Formula & Symmetry & System & lab value & Theory & Remark & Result \\
\hline
Pd2Ag7 & P-31m & (0001) surface, 20.8 Å film & - & r2SCAN meta-GGA & - & computed band gap 0.00 eV \\
zirconium titanate & Pmc2$_1$ & - & ZrTiO4 (alloy, Pbcn): band gap = 3.65 eV (diffuse reflectance at room temperature) & TASK & - & computed band gap 3.66 eV \\
AlMoWTi & F-43m & $\mathrm{Vac_{W}}$ (q = 0), 32-atom supercell & - & GGA-PBEsol & - & density of states within about 0.4 eV of the Fermi level 0.787 states/eV per atom \\
AgPd$_6$Pt & P4/mmm & - & - & r2SCAN meta-GGA & - & density of states within about 0.4 eV of the Fermi level 1.437 states/eV per atom \\
Pb2Sn4S3Se3 & P2/m & (110) surface, 3.6 Å film & - & r2SCAN+rVV10 & - & electron affinity 4.00 eV \\
Al$_3$Ga$_2$N$_5$ & C2/m & (001)-oriented surface, 9.2-Å-thick slab & - & HSEsol & - & ionization potential 5.52 eV \\
Sr2AuN & R-3m & (11-20) surface, 3.8 Å film & - & vdW-DF2 & doubtful: it includes the strain energy of another functional's geometry & surface energy 0.51 J/m2 \\
Hf3PTe3 & P21/m & (010) surface, 9.6 Å film & - & r2SCAN meta-GGA & - & density of states within about 0.2 eV of the Fermi level 0.409 states/eV per atom \\
NbSe$_5$ & - & $\mathrm{Te_{Se}}$ (next to 1 Nb and 2 Se) in a sheet, substituted fraction x = 1/30 & - & r2SCAN meta-GGA & - & density of states within about 0.4 eV of the Fermi level 0.256 states/eV per atom \\
Ni$_5$Pt$_2$ & C2/m & (001)-oriented surface, 5.7-Å-thick slab & - & GGA-PBEsol & - & surface energy 2.58 J/m2 \\
LaSrSi$_4$ & I-4m2 & $\mathrm{Vac_{Sr}}$ (q = 0), 30-atom supercell & - & optB88-vdW & - & density of states within about 0.4 eV of the Fermi level 0.314 states/eV per atom \\
Ni$_6$Fe$_5$Mn & C2/m & (100)-oriented surface, 12.2-Å-thick slab & - & GGA-PBEsol & - & computed band gap 0.00 eV \\
Ti$_3$Zr$_3$Ge$_2$Si & P-62m & - & - & MS-B86bl & - & density of states within about 0.4 eV of the Fermi level 0.689 states/eV per atom \\
Al$_4$CuNiCo$_2$ & Amm2 & $\mathrm{Ga_{Al}}$ (site 1 of 2), substituted fraction x = 1/16 & - & GGA-PBEsol & - & density of states within about 0.4 eV of the Fermi level 0.503 states/eV per atom \\
LaMgSi$_2$ & I4$_1$/amd & - & - & r2SCAN meta-GGA & - & volume 21.7 Å³/atom \\
VLa$_2$MgO$_6$ & R-3 & (11-20)-oriented surface, 11.1-Å-thick slab & - & GGA-PBEsol & - & density of states within about 0.2 eV of the Fermi level 0.368 states/eV per atom; spin polarisation near the Fermi level 100 % \\